[PBEsol] Mo2SSe2Te, 2D form (remark: doubtful): electron affinity = 3.59 eV
[RPBE] SnSiO4 (space group I-4), F substituting for O, 12.5% F: calculated widest gap near the Fermi level = 1.541 eV, calculated gap between filled and empty levels = 0.484 eV
[PBE+rVV10L] PbSe2SnTe (space group R3m, rhombohedral): density of states within about 0.4 eV of the Fermi level = 0.474 states/eV per atom
[PET-MAD-S 1.6 (machine-learned potential)] CsCl-type RhY, (110) surface plane, 4.8 Å thick layer: surface energy = 1.30 J/m2
[PBE] ScGaN2 (space group P3m1): energy of formation = -1.00 eV/atom
[PBEsol] ClOV, 2D form: work function = 5.25 eV
[LDA] Hf3TiS8 (space group P2/m), sheet, 1 layer: ionization energy = 6.39 eV
[PBE] Ge5Sn (space group C2/m, monoclinic), (001) surface plane, slab thickness 10.7 Å, H-passivated: distance between the film's outermost nuclei other than H = 10.17 Å, shortest distance between two atoms other than H = 2.484 Å
[PBEsol+D3(BJ)] Al3As3GaP (space group Cm, monoclinic), (010) surface plane, 10.0 Å thick layer: ionization energy = 5.26 eV
[MACE-MPA-0+D3(BJ) (machine-learned potential)] Cr2GeSiTe6 (space group R3, rhombohedral): shear modulus (Hill average) = 17.76 GPa, Young's modulus (Hill average) = 44.22 GPa, elastic constant C11 = 92.59 GPa, elastic constant C12 = 31.48 GPa, elastic constant C13 = 13.47 GPa, elastic constant C33 = 23.25 GPa
[r2SCAN] MoSi6W2 (space group C222, orthorhombic) (remark: doubtful: it includes the strain energy of another functional's geometry): energy of formation = -0.31 eV/atom
[PBE] GePt2Si (space group P21/m, monoclinic), (010) surface plane, 5.5 Å thick layer (remark: doubtful: it includes the strain energy of another functional's geometry): surface energy = 1.29 J/m2
[PBE] CaGa2Sb2 (space group R-3m, rhombohedral), (11-20) surface plane, 8.7 Å thick layer: electron affinity = 3.71 eV
[PBE] β-quartz GeO2: mean electronic relative permittivity = 2.804; vs observed: GeO2 (P42/mnm): electronic permittivity 4.4 (along c)
[revTPSS] RbAuCl3 (space group C2/m) (remark: doubtful: it includes the strain energy of another functional's geometry): energy of formation = -0.99 eV/atom
[LDA] C5Mo6 (space group C2/m, monoclinic), (110) surface plane, 8.8 Å thick layer: work function = 4.13 eV